Computed values

Compound, Symmetry, Method, Remark, Magnetization M [μB per atom], experiment
manganese cobalt boride (MnCoB2), Pmn21, DFT (r2SCAN), the magnetic order is undecided, 0.00, "Co0.5Mn0.5B (alloy, Pnma): saturation moment per atom 0.4245 μB (VSM)"
Li-Au-In compound LiAuIn2, Fm-3m, r²SCAN+rVV10, -, 0.00, -
copper hafnium niobium oxide (Cu3Hf2Nb2O12), Pn-3, r²SCAN+U, -, 0.00, -
La4Ni2ZrTiO12, P-1, r²SCAN+U, -, 0.00, -
platinum selenide (Pt7Se8), P-3m1, rev-vdW-DF2, -, 0.00, -
Ag2BeGeTe4, I-42m, DFT (r2SCAN), -, 0.00, -
Pd3As2Se4, C2/c, r²SCAN+rVV10, -, 0.00, -
tantalum carbide (Ta5C4), I4/m, DFT (r2SCAN), -, 0.00, -
Re-Ru-Os compound Re8RuOs, C2, DFT (r2SCAN), -, 0.00, -
chromium manganese silicide (CrMnSi4), P2, DFT (r2SCAN), -, 0.17, -
Nb2Ni, I4/mcm, DFT (r2SCAN), -, 0.00, -
molybdic anhydride, P63, HSEsol, -, 0.00, -
difluorochlorine(III) hexafluoroarsenate, C2/c, r²SCAN+rVV10, -, 0.00, -
B2AsP, Pna21, hybrid DFT (HSE06), -, 0.00, -
niobium palladium telluride (Nb2PdTe6), C2/m, r²SCAN+rVV10, -, 0.00, -
MoB2S4, P3m1, r²SCAN+rVV10, -, 0.00, -
cesium thallium copper oxide (CsTlCu2O2), P-4, r²SCAN+U, -, 0.00, -
Ag3Au3In, Ama2, DFT (r2SCAN), -, 0.00, -
MgBeSi2As4, I-42m, DFT (r2SCAN), -, 0.00, -
Bi2AsS2, C2/m, rev-vdW-DF2, -, 0.00, -
CaSi4C4, R-3m, DFT (r2SCAN), -, 0.00, -
RbSnCl3, Pnma, r²SCAN+rVV10, -, 0.00, -
tungstia, Pc, hybrid DFT (HSE06), -, 0.00, -
titanium molybdenum carbide (Ti3Mo4C7), R3m, DFT (r2SCAN), -, 0.00, -
yttrium titanium ruthenium oxide (YTiRuO6), P312, DFT (r2SCAN), -, 0.00, -
ZnN4H8Cl2, C2/m, r²SCAN+rVV10, -, 0.00, -
ZnNiGe2O6, R3, r²SCAN+U, -, 0.00, -
calcium tin oxide (Ca4SnO6), R-3c, hybrid DFT (HSE06), -, 0.00, -
calcium mercury oxide (CaHgO2), R-3m, r²SCAN0, -, 0.00, -
WMoTeSe3, Pmn21, r²SCAN+rVV10, -, 0.00, -
Co-Pt compound CoPt, Pmma, DFT (r2SCAN), -, 1.28, "CoPt (tetragonal, P4/mmm): saturation moment per atom 1.18 μB (low temperature)"
rhodium arsenide (Rh2As), Fm-3m, DFT (r2SCAN), -, 0.00, -